crystal  symmetry  system  theory  remark  result  observed
hawleyite (CdS)  -  +0.75% uniaxial strain along [111]  revPBE+D3  -  volume 24.7 Å³/atom  unstrained CdS (F-43m): volume = 24.81 Å³/atom (diffraction)
rhombohedral Li8HfO6  No. 148  +1% biaxial strain in the (0001) plane  PET-OMat-S (machine-learned potential)  -  ΔE vs. the undeformed cell 1.030 meV atom⁻¹; mean in-plane stress σ∥ (positive = tensile) 1.782 GPa  -
trigonal Al2NP  No. 156  -  r2SCAN  -  lowest optical phonon frequency at Γ (imaginary shown as negative) 159.1 1/cm  -
B2 NiAl  No. 221  +0.8% biaxial strain in the (111) plane  PET-OMat-S (machine-learned potential)  -  lowest optical phonon frequency at Γ (imaginary shown as negative) 280.7 1/cm  -
cubic Al3GaAs4  No. 215  +4.5% biaxial strain in the (111) plane  PBE  -  computed min. direct gap 0.492 eV  unstrained Ga0.25Al0.75As (alloy, F-43m): smallest direct gap = 2.42 eV (300 K, Schottky barrier photoresponse)
orthorhombic ZnGaAlO4  No. 74  +0.5% biaxial strain in the (001) plane  PBEsol  -  lattice parameter a 5.804 Å; b-axis lattice constant 5.878 Å; c lattice constant 8.197 Å; crystallographic density Dx 5.371 g/cm³; average nearest-neighbor distance ⟨dNN⟩ 1.939 Å; minimum first-shell coordination distance d_min of Ga 1.987 Å  -
cubic Cs2TlNiF6  No. 225  -  PBE+U  -  volume 18.3 Å³/atom  -
CdSiS3  -  sheet  r2SCAN  -  DOS at EF 0.315 states/eV per atom  -
tetragonal PbGeC2  No. 115  -1% uniaxial strain along [110]  PBE+D3  -  ΔE vs. the undeformed cell 0.810 meV atom⁻¹; σ_uniaxial (tensile > 0) -1.709 GPa  -
rhombohedral TaSiC2  No. 160  -  PBEsol  -  lowest optical phonon frequency at Γ (imaginary shown as negative) 137.2 1/cm  -
monoclinic W4Se5Te3  No. 8  -0.8% biaxial strain in the (100) plane  PET-OMAD-S+D3(BJ) (machine-learned potential)  -  ΔE vs. the undeformed cell 1.828 meV atom⁻¹; mean in-plane stress σ∥ (positive = tensile) -1.771 GPa  -
ZB InP  -  -  LDA  -  crystallographic density Dx 4.906 g/cm³; average nearest-neighbor distance ⟨dNN⟩ 2.521 Å; lattice parameter a 5.823 Å; mean distance between the indium site and the 4 closest atoms 2.521 Å  density = 4.79 g/cm³ (300 K), a = 5.87 Å (cubic, single crystal)
SnGeSeTe  -  sheet  HSE06@PBE  -  computed VBM–CBM gap 0.93 eV  -
orthorhombic RbZnCrF6  No. 74  -  PBE+U  -  E_form -2.95 eV per atom  -
rhombohedral ZnSiSb2  No. 160  -  MACE-MPA-0 (machine-learned potential)  -  single-crystal elastic constant C44 10.87 GPa; νH 0.360; polycrystalline longitudinal sound velocity 3.626 km/s; polycrystalline transverse sound velocity 1.694 km/s; Debye temperature derived from elastic moduli 185.4 K  -
YScMn2O6  P-3m1  -  PBE  not the ground state  volume 12.1 Å³/atom  -
hexagonal ErGa2  No. 191  +1% biaxial strain in the (10-10) plane  PBEsol  -  near-Fermi-level density of states (DOS, window half-width ≈ 0.2 eV) 1.863 states/eV per atom; mean Fermi velocity ⟨vF⟩ 1.631 10⁵ m/s; spin polarization near the Fermi level -74.33 %; maximum spin magnetic moment on a single atom 2.481 μ_B; ΔE vs. the undeformed cell 1.691 meV atom⁻¹; mean in-plane stress σ∥ (positive = tensile) 1.389 GPa  -
rhombohedral Sc2InAl2N5  No. 166  -1.2% biaxial strain in the (11-20) plane  PBE  -  volume 10.4 Å³/atom  -
cubic Rb2MnF6  -  -  PBE  -  maximum spin magnetic moment on a single atom 2.831 μ_B  -
CuPt-ordered In2AsSb  -  -  PBE  -  volume 33.0 Å³/atom  -
tetragonal GeSb2Te4  No. 119  -  SevenNet-0 (machine-learned potential)  -  volume 32.5 Å³/atom  -
tetragonal Pb2ZrTiO6  No. 123  -  PBE  doubtful  CBM effective mass 0.76 m_0  -
cubic CsBiO3  No. 221  -2.4% uniaxial strain along [001]  PBE  -  computed VBM–CBM gap 0.00 eV  -
monoclinic CdCu3O4  No. 8  -  PBEsol  -  crystallographic density Dx 6.324 g/cm³; average nearest-neighbor distance ⟨dNN⟩ 1.942 Å; lattice parameter a 10.93 Å; b-axis lattice constant 6.242 Å; c lattice constant 7.762 Å; cell angle beta (conventional cell) 133.3 °  -
orthorhombic Ag11CuSn4  No. 38  +2.4% biaxial strain in the (001) plane, other dimensions held  PBEsol  -  computed VBM–CBM gap 0.00 eV  -
tetragonal Fe3MnPtNi  No. 99  -0.75% biaxial strain in the (001) plane  PBEsol  doubtful  lattice parameter a 2.540 Å; c lattice constant 10.71 Å; crystallographic density Dx 11.45 g/cm³; average nearest-neighbor distance ⟨dNN⟩ 2.481 Å; minimum first-shell coordination distance d_min of Ni 2.479 Å; longest Ni–neighbour distance in the first coordination sphere 2.540 Å  -
L12 Fe3Pt  No. 221  -  PBEsol  -  near-Fermi-level density of states (DOS, window half-width ≈ 0.2 eV) 1.113 states/eV per atom; mean Fermi velocity ⟨vF⟩ 2.997 10⁵ m/s; spin polarization near the Fermi level -42.21 %; G_VRH 58.66 GPa; Young's modulus (Voigt–Reuss–Hill average) 158.9 GPa; single-crystal elastic constant C11 216.2 GPa  -
2H-SnS2  No. 164  -3% uniaxial strain along [11-20], other dimensions held  HSE06@PBE  -  computed VBM–CBM gap 2.01 eV  unstrained SnS2 (CdI2 type, berndtite, P-3m1): band gap = 2.2 eV
rhombohedral Mg3Cu2O5  No. 166  -  PBE  doubtful: it includes the strain energy of another functional's geometry  E_form -1.66 eV per atom  -
MnBi2Se4  -  sheet  r2SCAN  without LO-TO splitting  maximum zone-center phonon frequency (no LO-TO splitting) 192 1/cm  -
CsLiCrO4  F-43m  -1.5% biaxial strain in the (111) plane  PBE  -  lowest optical phonon frequency at Γ (imaginary shown as negative) -62.10 1/cm  -
tetragonal In5P3As2  No. 119  -  GFN1-xTB (tight binding)  -  single-crystal elastic constant C44 24.52 GPa; νH 0.353; Vickers hardness HV from an empirical formula 3.029 GPa; polycrystalline longitudinal sound velocity 4.202 km/s; polycrystalline transverse sound velocity 2.003 km/s; Debye temperature derived from elastic moduli 223.2 K  -